Simulation summary

At the r²SCAN+rVV10 level, La₅SnTe₄ (space group I4/m, tetragonal) shows a mean atomic volume of 34.3 Å3/atom. According to r²SCAN+rVV10, KAg2PS4 (space group I-42m) has a mean atomic volume of 22.1 Å3/atom. In the lab, KAg2PS4 (I-42m) shows a volume of 22.56 Å³/atom (diffraction). At the HSE06+D3 level, HfSnS₃ (space group Pnma, orthorhombic) shows a mean atomic volume of 22.4 Å3/atom. In the lab, it shows a volume of 23.42 Å³/atom (diffraction). At the HSEsol level, ZnSnSbP (space group Cc, monoclinic) shows a mean atomic volume of 26.0 Å3/atom. At the r2SCAN level, Ti2CAs (space group P63/mmc) shows a mean atomic volume of 13.3 Å3/atom. According to r2SCAN, Ca₂Al₂Sn₂O₉ (space group Pbcn, orthorhombic) has a mean atomic volume of 12.3 Å3/atom. In experiments on Ca2Al2Sn2O9 (Pbcn), the volume is 12.25 Å³/atom (293 K, diffraction). According to r2SCAN, Ca₂Sc₂Pb₂O (space group I4/mmm, tetragonal) has a mean atomic volume of 23.5 Å3/atom. According to r2SCAN, ScPt₂In₂ (space group Pmmn, orthorhombic) has a mean atomic volume of 20.2 Å3/atom. According to r²SCAN+rVV10, As2Se5 (space group Fdd2) has a mean atomic volume of 30.6 Å3/atom. At the HSE06+D3 level, Bi4Te (space group P-3m1) shows a mean atomic volume of 32.8 Å3/atom. At the r2SCAN level, NaBaNb₂O₆ (space group P4/mmm, tetragonal) shows a mean atomic volume of 13.1 Å3/atom. According to r2SCAN, Laves phase Mg₂Cu₃Si has a mean atomic volume of 14.0 Å3/atom. According to r2SCAN, Ti₃GaC (space group Pm3̄m, cubic) has a mean atomic volume of 14.3 Å3/atom. According to r2SCAN, Ag₂CuCoO₄ (space group P2/m, monoclinic) has a mean atomic volume of 11.3 Å3/atom. At the r2SCAN level, BaZnAsF (space group P4/nmm) shows a mean atomic volume of 21.4 Å3/atom. According to r2SCAN, Y₂CuAl₃ (space group R3̄m, rhombohedral) has a mean atomic volume of 19.3 Å3/atom. At the r2SCAN level, ordered MgTe₀.₂₅Se₀.₇₅ (space group P4̄3m, cubic) shows a mean atomic volume of 28.1 Å3/atom. According to r2SCAN, CaZnBi₂ (space group P4/nmm, tetragonal) has a mean atomic volume of 27.8 Å3/atom. According to r2SCAN, Na₆ZnSn₂ (space group C2/m, monoclinic) has a mean atomic volume of 27.9 Å3/atom. Experiment gives it a volume of 28.26 Å³/atom (293 K, diffraction). According to r²SCAN+rVV10, ordered CdTe₀.₂S₀.₈ (space group I4̄m2, tetragonal) has a mean atomic volume of 26.8 Å3/atom. According to r²SCAN+rVV10, V₃Te₂ (space group I4/mmm, tetragonal) has a mean atomic volume of 19.8 Å3/atom. At the r²SCAN+rVV10 level, SrMgIn₂ (space group Pnma, orthorhombic) shows a mean atomic volume of 27.5 Å3/atom. At the r2SCAN level, Tl₆Si₂O₇ (space group P3̄, trigonal) shows a mean atomic volume of 21.7 Å3/atom. At the r2SCAN level, lanthanum orthoferrite (LaFeO₃) shows a mean atomic volume of 12.1 Å3/atom. In the lab, LaFeO3 (Pnma) shows a volume of 12.14 Å³/atom (275 K, diffraction).